Simulation summary

At the HSEsol level, NbMoCr3C2 (space group Cm) (-1% axial strain in the [001] direction) shows a calculated band gap of 0.0 eV.

According to HSE06, K2NiBr4 (space group I4/mmm) (remark: doubtful: it includes the strain energy of another functional's geometry) has a formation energy of -1.5 eV per atom.

According to LDA, α-niobium dioxide has a volume of 12 Å³ per atom. Experiment gives it a volume of 11.72 Å³/atom (diffraction).

At the HSE06 level, chromium titanium aluminum carbide (TiCr2AlC2) (space group P63/mmc) shows a magnetic moment of 0.7 μB per atom.

At the HSE06+BSE level, YAlO2S (space group P4mm) ((001) plane strained biaxially by -1.2%) shows a reflectance at 589 nm of 14.86 % and a refractive index at 589 nm of 2.255.

At the OFR2 level, GeSiC (space group I-4m2) shows a density of states within about 0.2 eV of the Fermi level of 0.130 states/eV per atom.

According to HSE06, α-lead(II) oxide (space group P4/nmm) (uniaxial [100] strain of +2%, laterally clamped) (remark: doubtful) has a hole mass (harmonic mean over directions) of 2.007 m_e.

At the PBEsol level, W2GeSi3 (space group Cm) shows a formation energy of -0.3 eV per atom.

At the PBEsol level, Pb2FeWO6 (space group Fm-3m) shows a volume of 13 Å³ per atom.

According to vdW-DF-C09, Ba2BiTaO6 (space group Pmm2) (-1% uniaxial strain along [010]) has a calculated band gap of 1.9 eV. In experiments on Ba2BiTaO6 (R-3), the band gap is 3.2 eV (film, 40 nm, optical absorption).

According to optB88-vdW, CaZnSb2 (space group I4/mmm) (remark: doubtful: it includes the strain energy of another functional's geometry) has a formation energy of -0.5 eV per atom.

At the PBEsol level, CsTiSe2 (space group C2/c) ((100) plane strained biaxially by -2%) shows a calculated band gap of 0.2 eV.

At the r2SCAN level, Ta4V6GaSi (space group P-3m1) shows a density of 10.57 g/cm³, a mean distance to the nearest neighbour of 2.583 Å, a lattice constant a of 4.917 Å, a lattice constant c of 8.459 Å and a mean distance from the Ga site to its 12 nearest neighbours of 2.741 Å.

At the HSE06 level, Ti3Zr3VBi2 (space group P-62m) (using the Hf3Zr3VBi2 cell parameters) shows a density of states within about 0.2 eV of the Fermi level of 0.835 states/eV per atom.

According to mBEEF, TiTa2Mo6 (space group P-31m) (remark: doubtful: it includes the strain energy of another functional's geometry) has a formation energy of -0.1 eV per atom.

At the AM05 level, HfWMn4 (space group F-43m) (remark: doubtful: the average over energy may be far from the value at the Fermi level itself, and can even change the other way) shows a density of states within about 0.2 eV of the Fermi level of 1.642 states/eV per atom.

At the r2SCAN level, InSbP2O8 (space group C2/m) (remark: doubtful: two programs disagree under PBEsol) shows a calculated band gap of 2.4 eV.

According to HSE06, Fe6AlGe (space group P4/mmm) has a magnetic moment of 2.1 μB per atom.

At the PBEsol level, LaMgHfAs3 (space group P21/m) shows a density of states within about 0.4 eV of the Fermi level of 0.157 states/eV per atom.

According to PBEsol, Na2CuSnCl6 (space group R3) has a bulk modulus of 35 GPa.

At the r2SCAN level, ZnNi3O4 (space group Pm-3n) shows a calculated band gap of 0.0 eV.

According to HSE06, MnNi5Ga6 (space group Immm) (remark: not the ground state) has a density of states within about 0.4 eV of the Fermi level of 0.312 states/eV per atom, a spin polarisation near the Fermi level of -20.03 % and a largest spin moment on one atom of 3.650 μB.

At the PBEsol level, MnCoGe (space group I4mm) (remark: doubtful) shows a Young's modulus (Hill average) of 156.7 GPa, an elastic constant C11 of 205.2 GPa, a magnetocrystalline anisotropy (positive for an easy axis) of 0.132 meV/atom, a magnetocrystalline anisotropy per volume (positive for an easy axis) of 1.821 MJ/m³, a Poisson's ratio (Hill average) of 0.340 and a longitudinal speed of sound in a polycrystal of 5.218 km/s.

According to HSE06, TaNb6WC4 (space group P3m1) ((0001) plane strained biaxially by +0.5%) has a density of states within about 0.4 eV of the Fermi level of 0.287 states/eV per atom, an energy relative to the unstrained cell of 1.181 meV/atom and a mean in-plane stress, positive in tension of 2.732 GPa.